First-principles data

| formula | symmetry | case | functional | remark | result | lab value |
|---|---|---|---|---|---|---|
| titanium | Fm-3m, No. 225 | - | DFT (PBEsol) | - | volume per atom 16.8 Å³/atom | Ti (P63/mmc): volume = 17.64 Å³/atom (diffraction) |
| InGaSe2 | - | atomically thin sheet, isotropic in-plane strain of +2% | HSE06 hybrid DFT | - | calculated minimum vertical band gap 2.242 eV | - |
| VSn4S9Se | P3m1, No. 156 | +2.4% equibiaxial strain in (0001) | PBE+D3(BJ) | - | perpendicular strain ε⊥ along the (0001) normal -2.594 % | - |
| MnSnNSb | P3m1, No. 156 | - | MACE-MPA-0 (machine-learned potential) | - | C44 4.47 GPa; Poisson's ratio from the Hill-averaged bulk and shear moduli 0.419; polycrystalline P-wave velocity 3.095 km s⁻¹; polycrystalline transverse sound velocity 1.156 km s⁻¹; Debye temperature from elastic constants 141.3 K | - |
| Cu2ZnSnO4 | P4mm, No. 99 | at p = 6 GPa | PBE+D3(BJ) | - | DOS within ~0.2 eV of EF 0.333 states/eV per atom | - |
| NiAu2InSn | P3m1, No. 156 | - | LAK | - | DOS within ~0.2 eV of EF 0.407 states/eV per atom | - |
| BaSrZr2O6 | Fm-3m, No. 225 | +1.6% biaxial (111) strain at constant perpendicular cell length | DFT (PBEsol) | - | mean in-plane stress σ∥ (positive = tensile) 5.684 GPa | - |
| Li2ZrMoO4 | P-6m2, No. 187 | +3% equibiaxial strain in (0001) | r²SCAN+rVV10 | - | DOS within ~0.2 eV of EF 0.532 states/eV per atom | - |
| SrPbRu2O6 | Pmma, No. 51 | ordered Pmma structure with 33% unlike-atom pairs | DFT (PBE) | - | volumetric mass density 7.854 g/cc; average nearest-neighbor distance ⟨dNN⟩ 2.108 angstrom; a-axis lattice constant 5.588 angstrom; unit-cell edge length b 7.904 angstrom; unit-cell parameter c 5.677 angstrom | - |
| zirconium carbosulfide MAX phase | - | - | r2SCAN meta-GGA | - | DOS within ~0.2 eV of EF 0.206 states/eV per atom | - |
| zinc-blende AlAs | F-43m | +2% biaxial strain in the (111) plane, other dimensions held | DFT (PBEsol) | - | E(ε) − E(0) 9.737 meV/atom; mean in-plane stress σ∥ (positive = tensile) 3.278 GPa | - |
| WMoTeSe3 | P1 | +2% uniaxial strain along [001] | optB88-vdW | - | calculated VBM–CBM gap 0.75 eV | - |
| wurtzite indium phosphide | - | +2% biaxial (0001) strain at constant perpendicular cell length | DFT (PBEsol) | without LO-TO splitting | top zone-centre optical mode 315 1/cm | InP (F-43m): highest zone-centre phonon = 304 cm⁻¹ (at room temperature, by Raman scattering, on a single crystal) |
| ScAl3N4 | Pm | - | DFT (PBE) | - | volumetric mass density 3.264 g/cc; average nearest-neighbor distance ⟨dNN⟩ 1.919 angstrom | - |
| AlSb2AsTe5 | P3m1 | - | DFT-LDA | - | volume per atom 28.2 Å³/atom | - |
| InBSCl4 | F-43m, No. 216 | - | DFT (PBE) | - | formation energy from the elements -0.33 eV atom⁻¹ | - |
| Sc4GeO8 | C2/m, No. 12 | lattice fixed to that of Ga4GeO8 | DFT (PBEsol) | - | calculated VBM–CBM gap 3.64 eV | - |
| SrBi2Te4 | - | atomically thin sheet | HSE06@PBE | - | calculated VBM–CBM gap 1.72 eV | - |
| CoF2 | P42/mnm | - | DFT (PBEsol) | - | a-axis lattice constant 4.608 angstrom; unit-cell parameter c 3.187 angstrom; volumetric mass density 4.757 g/cc; average nearest-neighbor distance ⟨dNN⟩ 1.977 angstrom; d_min(Co–first shell) 1.977 angstrom; longest Co bond length in the first coordination shell 2.045 angstrom | a = 4.695, c = 3.182 Å (rutile, 300 K), density = 4.46 g/cm³ (tetragonal) |
| Ta2TiCN2 | Cm, No. 8 | - | SevenNet-l3i5 (machine-learned potential) | - | bulk modulus K 228 GPa | - |
| wurtzite AlN | P63mc | - | HSE06 hybrid DFT | - | calculated minimum vertical band gap 5.704 eV | band gap = 6.02 eV |
| NbSiC2 | P63mc, No. 186 | - | PET-OMat-S (machine-learned potential) | - | bulk modulus K 184 GPa | - |
| LuCoSn | Pnma | - | DFT (PBE) | - | magnetic moment 0.00 Bohr magnetons per atom | - |
| Pt3In7 | Im-3m, No. 229 | - | DFT (PBEsol) | - | volume per atom 21.1 Å³/atom | volume = 20.95 Å³/atom (293 K, diffraction) |